Simulation summary

| crystal | space group | case | method | result | experimental value |
|---|---|---|---|---|---|
| CuAu-ordered AsGa₂P | P4̄m2, No. 115 | biaxially strained by -2% in the (001) plane | PET-OMAD-S (machine-learned potential) | total energy per atom referenced to zero strain 6.082 meV atom⁻¹; mean biaxial stress (tension positive) -2.355 GPa | - |
| CHfN₂Zr₂ | P3̄m1, No. 164 | - | r2SCAN meta-GGA | incompressibility 248 GPa | - |
| rutile-type O₂Si | - | +2% [100] uniaxial strain | B3LYP | calculated minimum direct band gap 7.867 eV | unstrained O2Si (P42/mnm): optical gap 8.75 eV (single crystal, 290 K, optical absorption threshold) |
| AlBeNi₂ | Fm3̄m, No. 225 | - | DFT (PBE) | ΔE_f -0.49 eV per atom | - |